DFT results

EAM (force field) gives the (0 1 0) TiW7 surface (space group No. 65) (d_slab = 11.2 Å) a surface energy of 2.39 J/m².
r2SCAN+rVV10 gives the neutral point defect V_Al in NiAl2 (space group No. 164) (supercell of 27 atoms) a density of states within about 0.4 eV of the Fermi level of 0.432 states/eV per atom.
r²SCAN gives the (1 1 1) L12 TiPt3 surface (space group No. 221) (d_slab = 11.3 Å) a density of states within about 0.2 eV of the Fermi level of 0.431 states/eV per atom.
HSE06@PBE gives alpha-quartz silica a computed smallest direct gap of 7.877 eV. As measured, SiO2 (P42/mnm) has an optical gap of 8.75 eV (single crystal, 290 K, optical absorption threshold).
r2SCAN+D3(BJ) gives a neutral P vacancy (site 1 of 4) in Al5P4As (space group R3m) (30-atom cell) a computed gap between filled and empty levels of 0.000 eV.
r²SCAN gives the (0 0 1) rutile hafnium oxide surface (d_slab = 9.6 Å) a computed band gap of 4.54 eV. Measurements on bulk HfO2 (monoclinic, P21/c) find a band gap of 5.8 eV.
revPBE predicts that TaAl (space group R-3m) has a density of states within about 0.4 eV of the Fermi level of 0.691 states/eV per atom.
PBE+D3(BJ) predicts that a two-dimensional crystal of AsP (space group No. 5) (layer count 1) has a cleavage energy of 0.62 J/m².